According to AM05, LaIn2 (No. 227) has a volume of 26 Å³ per atom.

According to PET-OMat-S (machine-learned potential), SnSi5C6 (No. 1) has a volume of 12 Å³ per atom.

According to r2SCAN, MnCoNi3 (No. 8) has a volume of 11 Å³ per atom.

At the PBEsol level, CaMg3Sc2Ag6 (I4mm) shows a volume of 19 Å³ per atom.

At the PBEsol level, Sc2BiAs (R-3m) shows a volume of 23 Å³ per atom.

At the LDA level, ZrTiSb2 (No. 166) shows a volume of 22 Å³ per atom.

According to r²SCAN+D3(BJ), LiHgI3 (No. 12) has a volume of 37 Å³ per atom.

At the r2SCAN level, Sc3AuO6 (No. 2) shows a volume of 11 Å³ per atom.

At the r²SCAN+D3(BJ)-ATM level, AuSnAs (No. 5) shows a volume of 25 Å³ per atom.

According to MACE-MPA-0 (machine-learned potential), Pb2HfTiO6 (No. 146) (remark: doubtful: it relaxed to a cell whose proportions differ from the given one's by over 8%) has a volume of 18 Å³ per atom.

According to WC, LiCaAs (No. 187) has a volume of 21 Å³ per atom.

At the LDA level, TaTiC2 (No. 59) shows a volume of 10 Å³ per atom.

According to vdW-DF2, Ni2GaSi (No. 194) has a volume of 14 Å³ per atom.

At the LDA level, InAl3P2As2 (R3m) shows a volume of 22 Å³ per atom.

At the rigid-ion Morse (force field) level, MgZn3O4 (No. 156) ([0001] axis strained uniaxially by +0.75%) shows a volume of 12 Å³ per atom.

At the LDA level, SnPd2Cu (No. 225) shows a volume of 15 Å³ per atom.

According to LDA, Y6InAgZn4 (No. 139) has a volume of 22 Å³ per atom.

At the PBEsol level, MgCd2O3 (No. 164) (under biaxial strain of +0.75% in the (0001) plane) shows a volume of 12 Å³ per atom.

According to TM, Al6As5Sb (P-4m2) (at 2 GPa) has a volume of 23 Å³ per atom.

In the lab, SiC (27-layer polytype, R3m) at ambient pressure shows a volume of 10.34 Å³/atom (diffraction). According to PBEsol, SiC (Pnnm) (at 3 GPa) has a volume of 11 Å³ per atom.

According to PBEsol, MgGeN2 (R-3m) has a volume of 14 Å³ per atom.

According to MS1, SrMg2Cu2 (No. 139) has a volume of 22 Å³ per atom.

At the MACE-MPA-0 (machine-learned potential) level, InGaZnO4 (R3m) (-2% biaxial strain in the (11-20) plane) shows a volume of 12 Å³ per atom.

According to GFN1-xTB (tight binding), SnGe (No. 187) ([0001] axis strained uniaxially by -3%) has a volume of 28 Å³ per atom.